DFT results

When beta-VTeO4 is calculated with r2SCAN meta-GGA (remark: the magnetic order is undecided), the site magnetic moment (max.) is 0.69 μ_B, the μ_0M is 0.14 T and the energy gain of the FM state over the most stable alternative spin configuration is 0.0 meV per magnetic atom.
When cubic CdO2 (Pa-3) is calculated with r2SCAN meta-GGA, the V/N is 13 Å^3/atom.
Experiment gives CaAu2Si2 (I4/mmm) a volume of 18.70 Å³/atom (diffraction). We ran r2SCAN meta-GGA on CaAu2Si2 (I4/mmm) and found that its V/N is 19 Å^3/atom.
We ran r2SCAN+rVV10 on the (11-20) surface plane of Al1 Mg1 O4 Sc1 (R3m) and found that its surface energy γ is 1.6 J/m2.
When Ag1 Li3 S2 (Ibam) is calculated with r2SCAN+rVV10, the κ_L along the highest-κ direction at 300 K (r2SCAN, BTE) is 3.51 W/mK.
When the (010) surface plane of S1 Sn2 (Cmcm) is calculated with r2SCAN+rVV10, the surface energy γ is 0.2 J/m2.
We ran r2SCAN+U on Fe8 Mn1 O16 Zn3 (R3m) and found that its V/N is 11 Å^3/atom.
We ran r2SCAN meta-GGA on Y2MgGa2 (P4/mbm) and found that its electrical resistivity due to phonon scattering at 300 K in the direction of highest conductivity (r²SCAN plus any spin-orbit coupling correction) is 34.49 μΩ·cm.
When S1 Sb1 Sc2 (R-3m) is calculated with r2SCAN+rVV10, the V/N is 21 Å^3/atom.
We ran r2SCAN meta-GGA on Ag2 Mg1 Si1 Te4 (I-4) and found that its clamped-ion permittivity ε_∞ computed with the r2SCAN functional is 7.81.
We ran r2SCAN meta-GGA on ordered ZnTe0.8S0.2 (I-4) and found that its formation energy is -0.6 eV/atom.
Measurements on ZnSe0.8S0.2 (P63mc) find a band gap of 2.84 eV (nanostructure, UV-vis absorption edge). When ordered ZnSe0.8S0.2 (R3m) is calculated with an optimally tuned hybrid with spin-orbit coupling, the calculated band-gap energy is 3.0 eV.